formula & space group & case & observed & method & remark & result \\
\hline
ordered Sn$_{0.2}$Si$_{0.8}$C & R3m & uniaxially strained by -2.4% along [1-100], zero transverse strain & - & GFN1-xTB (tight binding) & - & calculated E$_{g}$ (direct) 2.834 eV \\
rock-salt silver(I) fluoride & Fm-3m & - & volume 14.89 Å³/atom (diffraction) & PBE+D3 & - & cell volume per atom 15.6 Å^3/atom \\
ordered Zr$_{0.5}$Ti$_{0.5}$N & P4/mmm & uniaxially strained by +3% along [001], zero transverse strain & - & DFT-PBE & - & lowest zone-centre optic mode frequency (negative when imaginary) 208.4 cm⁻¹ \\
Au5HCl4 & I4/mmm & at 3 GPa & - & B3LYP & - & calculated E$_{g}$ (direct) 1.328 eV \\
TiS2 & P-3m1 & - & - & DFT (LDA) & without LO-TO splitting & highest-frequency Γ mode without LO–TO splitting 389 cm⁻¹ \\
IrRh$_{4}$Al$_{5}$ & P4/m & - & - & DFT-PBEsol & - & cell volume per atom 13.2 Å^3/atom \\
zinc-blende Si$_{0.5}$Ge$_{0.5}$ & - & - & Si0.5Ge0.5 (diamond-type random alloy, Fd-3m): highest zone-centre phonon 490 cm⁻¹ (film, 300 K, Raman scattering) & PET-MAD-S 1.6 (machine-learned potential) & without LO-TO splitting & highest-frequency Γ mode without LO–TO splitting 411 cm⁻¹ \\
HgZnSTe & P3m1 & - & - & MACE-MPA-0 (machine-learned potential) & - & bulk modulus B$_{0}$ 45 GPa \\
VHfTaC$_{3}$ & P-3m1 & ε_[0001] = -1.6%, uniaxial & - & rev-vdW-DF2 & - & density of states within about 0.4 eV of the Fermi energy 0.328 states/eV per atom \\
PbFe$_{4}$O$_{7}$ & C2/c & - & - & DFT (r2SCAN) & - & maximum site-projected spin moment 3.910 μ_B \\
ordered Sc$_{0.5}$In$_{0.5}$N & R-3m & - & - & DFT-PBE & - & cell volume per atom 12.4 Å^3/atom \\
Zn$_{3}$InAlO$_{6}$ & R3m & - & - & DFT (LDA) & - & m$_{e}$* 0.25 mₑ \\
ordered Sc$_{0.5}$Al$_{0.5}$N & Pna2$_{1}$ & under biaxial strain of -2.25% in the (100) plane & - & DFT (LDA) & - & hole conductivity effective mass (directional harmonic mean) 0.653 mₑ \\
Ti4SiPd & P-6m2 & - & - & DFT-PBEsol & doubtful: it includes the strain energy of another functional's geometry & formation enthalpy -0.51 eV per atom \\
cubic perovskite SrTaO$_{3}$ & Pm-3m & - & - & DFT-PBE & without LO-TO splitting & highest-frequency Γ mode without LO–TO splitting 608 cm⁻¹ \\
GeTi$_{3}$O$_{8}$ & R3m & under biaxial strain of +2.4% in the (0001) plane & - & GFN1-xTB (tight binding) & - & calculated E$_{g}$ (direct) 3.193 eV \\
ZrAs & Fm-3m & +0.5% biaxial strain in the (001) plane & unstrained ZrAs (P63/mmc): volume 20.16 Å³/atom (diffraction) & DFT-PBE & - & cell volume per atom 20.5 Å^3/atom \\
2H-silicon carbide & P6$_{3}$mc & ε_[1-100] = +2.4%, uniaxial & unstrained SiC (2H, P63mc): electronic permittivity 6.51 (in the basal plane) & DFT-PBE & - & average electronic part of the relative permittivity 7.068 \\
Y$_{3}$AlO$_{6}$ & R3 & - & - & DFT-PBEsol & - & m$_{e}$* 0.54 mₑ \\
D022 VNi$_{3}$ & - & under 6 GPa & - & rSCAN & - & density of states within about 0.2 eV of the Fermi energy 0.597 states/eV per atom; average Fermi velocity 2.986 10⁵ m/s \\
ZrCl4 & P2/c & - & - & optB88-vdW & - & m$_{e}$* 2.59 mₑ \\
SnPt$_{3}$SSe$_{7}$ & P3m1 & under biaxial strain of +0.8% in the (0001) plane & - & PBE+D3(BJ) & - & strain along the (0001) plane normal -1.291 % \\
Ba$_{2}$Ge$_{2}$O$_{5}$S & Pmm2 & - & - & DFT-PBE & - & ρ 5.476 g cm⁻³; ⟨d$_{NN}$⟩ 2.071 Å; cell parameter a 4.159 Å; lattice parameter b 7.675 Å; cell parameter along the c axis 5.053 Å; first-shell ⟨d⟩ at the Ge site 1.821 Å \\
ordered In$_{0.4}$Ga$_{0.6}$Sb & I-4m2 & - & - & PET-OMat-S+D3(BJ) (machine-learned potential) & - & lowest zone-centre optic mode frequency (negative when imaginary) 31.32 cm⁻¹ \\
TiFe$_{3}$O$_{6}$ & R3 & under biaxial strain of +1% in the (0001) plane & - & DFT (LDA) & - & calculated E$_{gap}$ 0.00 eV \\
BCT-zinc(II) oxide & - & - & - & RPBE & - & lowest zone-centre optic mode frequency (negative when imaginary) 58.54 cm⁻¹ \\
Mg2Zn3O5 & Imm2 & -2.25% biaxial strain in the (001) plane, other dimensions held & - & DFT (LDA) & doubtful & hole conductivity effective mass (directional harmonic mean) 0.821 mₑ \\
WMo2ReS8 & P3m1 & -1% biaxial strain in the (0001) plane & - & optB88-vdW & - & net spin moment 0.00 μB/atom \\
tausonite (STO) & - & ε_[111] = -1.2%, uniaxial & unstrained SrTiO3 (perovskite, Pm-3m): band gap 3.3 eV & TPSS & - & calculated E$_{gap}$ 2.06 eV \\
In$_{2}$Si$_{2}$O$_{7}$ (indium disilicate) & Fd-3m & - & In2Si2O7 (C2/m): volume 11.89 Å³/atom (300 K, diffraction) & DFT-PBE & - & cell volume per atom 9.9 Å^3/atom \\
GdFe$_{4}$Al$_{8}$ & I4/mmm & under biaxial strain of -1.6% in the (001) plane & - & DFT-PBEsol & - & strain along the (001) plane normal 0.662 % \\
HfNI (hafnium nitride iodide) & - & isolated sheet, biaxial in-plane strain ε = -1% & - & DFT-PBEsol & - & strain energy E$_{s}$ 3.469 meV/atom; average in-plane stress σ$_{2D}$ (+ tensile, − compressive) -2.697 N/m \\